Calculations on the (11-20) face of hexagonal PdCo (P-6m2, hexagonal) (7.9 Å slab) with DFT (PBEsol) yield a calculated band gap of 0.00 eV. As measured, bulk Pd0.5Co0.5 (alloy) has a band gap of 0 eV (metallic, no gap).
With hybrid DFT (HSE06), we obtain for Bi substituting for Ge (site 1 of 3) in Ge3SiO8 (Pmmm) (1 in 9) a calculated widest gap near the Fermi level of 1.844 eV and a calculated gap between filled and empty levels of 0.000 eV.
Calculations on monoclinic AlSc5N6 (P2/m, monoclinic) with PET-OMat-S+D3(BJ) (machine-learned potential) yield a bulk modulus of 213 GPa.
With DFT (PBE), we obtain for the (11-20) surface of Tl2CO (P3m1) (5.8 Å film) (remark: doubtful) a work function of 4.94 eV.
With DFT (PBEsol), we obtain for Ir2PtNiSi4 (Pm) a lattice constant a of 5.367 Å, a lattice constant b of 3.469 Å, a lattice constant c of 5.946 Å, a density of 11.26 g/cm³, a mean distance to the nearest neighbour of 2.376 Å and a mean distance from Ni to its 10 nearest neighbours of 2.588 Å.
Calculations on Bi substituting for Si (site 1 of 4) in ZrTiPd2Si4 (Pm) (1 in 16) with DFT (PBE) (remark: doubtful: it includes the strain energy of another functional's geometry) yield a substitution energy of 2.08 eV.
With HSE06@PBE, we obtain for a substitutional N impurity at the O site (N_O) in rutile-type silicon(IV) oxide (1/16 substitution) a calculated widest gap near the Fermi level of 4.417 eV, a calculated gap between filled and empty levels of 2.747 eV, a net spin moment of the cell of 1 μB and a largest spin moment on one atom of 0.285 μB. In experiments on undoped SiO2 (P42/mnm), the optical gap is 8.75 eV (single crystal, 290 K, optical absorption threshold).
With DFT (r2SCAN), we obtain for a substitutional Cu impurity at the Zn site (Cu_Zn) (site 3 of 3) in monoclinic ZnMgO2 (Cm, monoclinic) (Cu doping level: 16.7%) a lattice constant a of 10.76 Å, a lattice constant b of 3.274 Å, a lattice constant c of 8.794 Å, a mean distance from the doped site to its 4 nearest neighbours of 1.974 Å and a change in volume per atom of -0.297 %.